| compound | symmetry | case | functional | remark | result | measured |
|---|---|---|---|---|---|---|
| cubic Nb$_{6}$AlSb | Pm$\bar{3}$ | - | PET-OMAD-S (machine-learned potential) | - | atomic volume 17.6 Å^3/atom | - |
| In3GaTeSe3 | P3m1 | - | PET-OMat-S+D3(BJ) (machine-learned potential) | - | bulk modulus B 28 GPa | - |
| rhombohedral ordered Ga$_{0.5}$Al$_{0.5}$As | R3m | lattice fixed to that of GaAlP$_{2}$ | DFT (PBE) | - | lowest Γ-point phonon frequency excluding acoustic modes (imaginary reported as negative) 49.54 1/cm | - |
| plumbous oxide | - | 2D sheet, uniaxial strain ε$_{yy}$ = -1.2%, y in-plane and ⊥ shortest lattice vector | r2SCAN meta-GGA | - | conduction band minimum below the vacuum level 1.86 eV | - |
| monoclinic scandium orthotantalate | Pc | - | SevenNet-0 (machine-learned potential) | - | Hill shear modulus 77.06 GPa; isotropic Young's modulus in the Voigt–Reuss–Hill (VRH) scheme 195.0 GPa; Poisson's ratio (Voigt–Reuss–Hill average) 0.266; longitudinal sound velocity v$_{l}$ (polycrystalline) 5.804 km s⁻¹; polycrystalline shear wave velocity 3.279 km s⁻¹; θ$_{D}$ from the mean sound velocity 485.4 K | - |
| rhombohedral KLi$_{6}$BiO$_{6}$ | R$\bar{3}$m | - | mBJ | - | electron effective mass 0.68 m_e | - |
| HfSnO4 | Cmmm | +2% biaxial strain in the (001) plane | DFT (PBEsol) | - | atomic volume 12.7 Å^3/atom | - |
| tetragonal RuCoNiSi$_{6}$ | I4mm | - | MACE-MPA-0 (machine-learned potential) | - | bulk modulus B 173 GPa | - |
| trigonal ordered In$_{0.75}$Ga$_{0.25}$Se | P3m1 | ε_[11$\bar{2}$0] = -1%, uniaxial | PBE+D3(BJ) | - | electron effective mass 0.08 m_e | - |
| B20 ruthenium monosilicide | - | - | AM05 | - | atomic volume 12.9 Å^3/atom | - |
| Ta$_{4}$SeP | - | 2D sheet | DFT (PBE) | - | electronic DOS in a window of about ±0.2 eV centered on the Fermi energy 0.395 states/eV per atom | - |
| geikielite (MgTiO3) | R-3 | - | r2SCAN meta-GGA | - | E − E(C2/m) -87.19 meV per atom | - |
| hexagonal Nb$_{3}$Co$_{3}$GeSi$_{2}$ | P$\bar{6}$ | - | MACE-MPA-0 (machine-learned potential) | without LO-TO splitting | maximum zone-center phonon frequency (no LO-TO splitting) 410 1/cm | - |
| CaPb2TeO6 | Fm-3m | - | DFT (PBE) | - | computed band gap E$_{g}$ 2.48 eV | - |
| tetragonal ordered HgS$_{0.2}$Te$_{0.8}$ | I4/mmm | P = 1.5 GPa | DFT (PBE) | - | computed band gap E$_{g}$ 0.00 eV | - |
| Ga3Al3N4As2 | Pmm2 | +2% uniaxial strain along [010], other dimensions held | MS2 | - | electronic DOS in a window of about ±0.4 eV centered on the Fermi energy 0.094 states/eV per atom | - |
| hexagonal ordered InGa$_{0.5}$Al$_{0.5}$O$_{3}$ | P$\bar{6}$m2 | - | DFT-LDA | - | formation energy from the elements -2.32 eV per atom | - |
| tetragonal Zr$_{2}$TiMoN$_{4}$ | I$\bar{4}$m2 | ε$_{biax}$ = +1% in the (001) plane | PET-OMAD-S (machine-learned potential) | - | atomic volume 10.9 Å^3/atom | - |
| trigonal ordered WSe$_{0.5}$Te$_{1.5}$ | P$\bar{3}$m1 | - | rVV10 | - | calculated density 9.096 g cm⁻³; mean nearest-neighbor separation 2.708 Å; length of lattice vector a 3.534 Å; cell length c 28.01 Å | - |
| SnPbGe2 | Pmm2 | +3% shear strain between [010] and [100] | r2SCAN meta-GGA | - | computed band gap E$_{g}$ 0.00 eV | - |
| gallium monotelluride | - | 2D sheet | revTPSS | - | harmonic average of the effective mass of holes over crystal directions 1.954 m_e | - |
| monoclinic ordered Si$_{0.5}$Ge$_{0.5}$ | Cm | ε$_{biax}$ = +0.8% in the (010) plane | Tersoff (force field) | - | atomic volume 21.5 Å^3/atom | - |
| ferrous chromate | - | 2D sheet | RPBE | - | electronic DOS in a window of about ±0.2 eV centered on the Fermi energy 1.046 states/eV per atom; electron spin polarization in an energy window around E$_{F}$ -20.62 %; maximum site-projected spin moment 1.827 μ_B | - |
| monoclinic Ge$_{2}$Sb$_{2}$Se$_{2}$Te$_{3}$ | Cm | under biaxial strain of +4.5% in the (001) plane, other dimensions fixed | DFT-LDA | - | ⟨σ$_{∥}$⟩ (tension positive) 3.990 GPa | - |
| shandite-type Ni$_{3}$Tl$_{2}$S$_{2}$ | - | ε$_{biax}$ = +1.5% in the (10$\bar{1}$0) plane | DFT (PBEsol) | - | atomic volume 16.8 Å^3/atom | - |
| tetragonal CsMnP | P4/nmm | FM spin arrangement | MS2 | - | electronic DOS in a window of about ±0.4 eV centered on the Fermi energy 0.660 states/eV per atom; electron spin polarization in an energy window around E$_{F}$ -37.90 %; maximum site-projected spin moment 1.935 μ_B | CsMnP (P4/nmm): ordered moment 3.55 μB (for Mn, at 5 K, by neutron diffraction, on a powder) |
| tetragonal ordered Sn$_{0.2}$Si$_{0.8}$C | I$\bar{4}$ | - | r2SCAN meta-GGA | doubtful | electron effective mass 0.31 m_e | - |
| rhombohedral ordered Hf$_{0.4}$Zr$_{0.2}$Ti$_{0.4}$N | R$\bar{3}$m | ε_[0001] = +1.5%, uniaxial | DFT (PBE) | - | computed band gap E$_{g}$ 0.00 eV | - |
| cubic BaTiO3 | Pm-3m | +2.4% biaxial strain in the (001) plane, other dimensions held | SCAN | - | E$_{strain}$ 18.45 meV per atom; ⟨σ$_{∥}$⟩ (tension positive) 9.367 GPa | - |
| monoclinic ordered WSe$_{1.5}$S$_{0.5}$ | Cm | - | DFT-LDA | - | harmonic average of the effective mass of holes over crystal directions 0.796 m_e | - |
| rhombohedral SrY$_{2}$SnO$_{6}$ | R32 | - | DFT (PBE) | - | lowest Γ-point phonon frequency excluding acoustic modes (imaginary reported as negative) -166.4 1/cm | - |
| monoclinic Cs$_{2}$Cr$_{2}$Sb$_{2}$O$_{7}$ | C2/m | - | PBE+U | - | length of lattice vector a 10.17 Å; b 6.306 Å; cell length c 8.966 Å; conventional unit-cell parameter β 91.30 degrees | - |